- MgPd5 (Cmmm): r2SCAN meta-GGA unscreened Drude plasma energy 4.88 eV, smallest eigenvalue of the unscreened plasma frequency tensor 4.19 eV, lowest plasmon energy 7.24 eV, LSPR quality factor −ε′/ε″ (λ = 633 nm) 0.66, percentage of solar radiation absorbed by an opaque slab 30 %, visible light transmission (VLT) through a 10 nm film 25 %
- YNi₄P₂ (P4₂/mnm): r2SCAN meta-GGA Im ε_inter at ħω = 3 eV 9.7, Im ε_inter at ħω = 5 eV 8.1
- Zr₄V₂Zn₃C₃ (C2/c): r2SCAN meta-GGA electric field gradient Vzz at V 2.02 ×10²¹ V/m², asymmetry parameter η of the V EFG tensor 0.14, V NQCC (absolute value) 2.54 MHz, highest NQR transition frequency for V 0.544 MHz
- CuMg₂WO₆ (P1): r2SCAN meta-GGA formation enthalpy -2.25 eV per atom
- C₁₂H₈O₄ (P1̄): r²SCAN+rVV10 NN H–O separation 1.01 Å, NN C–H separation 1.08 Å, NN C–O separation 1.23 Å, closest C–C contact distance 1.37 Å
- Hf5O2N5 (Cm): r2SCAN meta-GGA ρλ along the worst axis 121 ×10⁻¹⁶ Ω m²
- Pr4As3 (I-43d): r²SCAN+rVV10 CIELAB lightness L* 67, a* (CIELAB colour) 0.00, b* 3, C* (CIELAB color) 3
- Y2NiMnO6 (C2/m): r²SCAN+U Curie point Tc 170 K, T_ord (mean field) 247 K, Weiss temperature θW 231 K, magnon bandwidth 114 meV, Dsw 97 meV Å², exchange stiffness constant 1.8 pJ/m [measured: Y2NiMnO6 (P21/c): Curie temperature 81 K (from the magnetisation's slope with temperature, on a polycrystal), Curie-Weiss temperature 84 K (by magnetic susceptibility, on a polycrystal)]
- LiSrHg₂F₈ (P1̄): r2SCAN meta-GGA mean Bader basin volume V_Bader of Li 3.7 Å^3, mean Bader basin volume V_Bader of Sr 16.0 Å^3, mean Bader basin volume V_Bader of Hg 17.1 Å^3, mean Bader basin volume V_Bader of F 14.7 Å^3
- Fe3Ni2Rh (Cmmm): r2SCAN meta-GGA electric field gradient Vzz at Rh 1.67 ×10²¹ V/m², asymmetry parameter η of the Rh EFG tensor 0.02
- Ta₄S₉Cl₈ (I4mm): r²SCAN+rVV10 formation enthalpy -1.18 eV per atom
- Cs₂B₆H₆ (Fm3̄m): r2SCAN meta-GGA calculated minimum direct band gap 4.70 eV
- Li8OsO6 (P-1): r2SCAN meta-GGA E_hull 46 meV/atom, cohesive energy per atom 4.35 eV per atom, density ρ 4.52 g/cm3, E_form (SOC) -1.837 eV per atom
- Y₂MgS₄ (Cmc2₁): r2SCAN meta-GGA conduction-band effective mass along a 0.33 m0, effective electron mass in the b direction 0.66 m0, electron effective mass along [001] 0.87 m0
- Ba2IrPdGe (P4/nmm): r2SCAN meta-GGA λ at the reflectance dip 460 nm, R at the reflectance dip 34 %
- CuGaF₅ (Immm): r2SCAN meta-GGA density ρ 4.42 g/cm3
- NpSi₃ (Pm3̄m): r2SCAN meta-GGA volume-normalised absorption cross-section of a small spherical particle in water over 400–700 nm 10 μm²/μm³, volume-normalised absorption cross-section of a small spherical particle in water over 700–1350 nm 2.0 μm²/μm³
- BiIn₂SnTe₄ (P2/m): r²SCAN+rVV10 In 5p PDOS per atom integrated over occupied states 1.5, Sn 5s PDOS per atom integrated over occupied states 1.9, DOS-weighted average of E − EF over occupied Sn 5s states -6.33 eV, Sn 5p PDOS per atom integrated over occupied states 2.0, Te 5s PDOS per atom integrated over occupied states 1.8, DOS-weighted average of E − EF over occupied Te 5s states -11.47 eV
- BiAuOSe (P2₁): r2SCAN meta-GGA second-order elastic constant C44 3.0 GPa, second-order elastic constant C55 6.2 GPa, second-order elastic constant C66 27.7 GPa, second-order elastic constant C15 5.3 GPa, second-order elastic constant C25 1.5 GPa, second-order elastic constant C35 10.6 GPa
- Y₃CuGe₃ (C2/m): r2SCAN meta-GGA Im ε_inter at ħω = 0.5 eV 70, Im ε_inter at ħω = 0.75 eV 44, Im ε_inter at ħω = 1 eV 23, Im ε_inter at ħω = 1.25 eV 16, Im ε_inter at ħω = 1.5 eV 12, Im ε_inter at ħω = 2 eV 17
- GeNbTe4 (Cmc21): r²SCAN+rVV10 PDOS(EF) of germanium 4s orbitals per eV per atom of Ge 0.067, PDOS(EF) of germanium 4p orbitals per eV per atom of Ge 0.18, PDOS(EF) of niobium 4d orbitals per eV per atom of Nb 0.80, PDOS(EF) of tellurium 5s orbitals per eV per atom of Te 0.022, PDOS(EF) of tellurium 5p orbitals per eV per atom of Te 0.46
- Sc₃NiRh₂Sn₃ (P6̄2m): r2SCAN meta-GGA G-modulus 59.2 GPa, elastic modulus (E) 154 GPa, Poisson's ratio 0.30, density ρ 7.68 g/cm3, bulk modulus (K) 123 GPa, elastic anisotropy index Aᵁ 0.41
- CsNiUSe₃ (Cmcm): r²SCAN+rVV10 plasma energy 1.28 eV, rms band velocity at the Fermi level 2.39 ×10⁵ m/s, product of electrical resistivity ρ and carrier mean free path λ 73.7 ×10⁻¹⁶ Ω m², minimum plasma frequency 0.09 eV, maximum plasma energy ħω_p 2.04 eV, ρλ product along the best axis 29.1 ×10⁻¹⁶ Ω m²
- LiBaGe₂ (Pnma): r2SCAN meta-GGA mean Bader basin volume V_Bader of Li 4.2 Å^3, mean Bader basin volume V_Bader of Ba 29.2 Å^3, mean Bader basin volume V_Bader of Ge 34.7 Å^3
- NbPd₂Zn₃ (P4/mmm): r2SCAN meta-GGA electronic DOS at the Fermi energy 0.28 per eV per atom
- AgMnCrS4 (Imma): HSE06 hybrid DFT calculated band gap 0.00 eV
- La₃Zn₃Al (C2/m): r2SCAN meta-GGA ρλ along the worst axis 37.6 ×10⁻¹⁶ Ω m²
- TlCa₃I₈ (R3̄m): r²SCAN+rVV10 electronic DOS at the Fermi energy 0.33 per eV per atom
- HfTaB₃ (Cmcm): r2SCAN meta-GGA G-modulus 240 GPa, elastic modulus (E) 558 GPa, Poisson's ratio 0.16, density ρ 12.5 g/cm3, bulk modulus (K) 276 GPa, elastic anisotropy index Aᵁ 0.14
- RbPbPO4 (P21/m): r2SCAN meta-GGA hole effective mass along b 2.1 m0, mh at 3° to [100] 2.6 m0, effective mass of holes at 3° to the ab-plane normal 38 m0
- ordered Sr₀.₅Ca₀.₅TiO₃ (Pmc2₁): r2SCAN meta-GGA hole mass along the a-axis 2.4 m0, hole effective mass along b 3.1 m0, effective mass of holes in the c direction 3.7 m0
- ScCo₂Si₃ (C2/m): r2SCAN meta-GGA formation enthalpy -0.59 eV per atom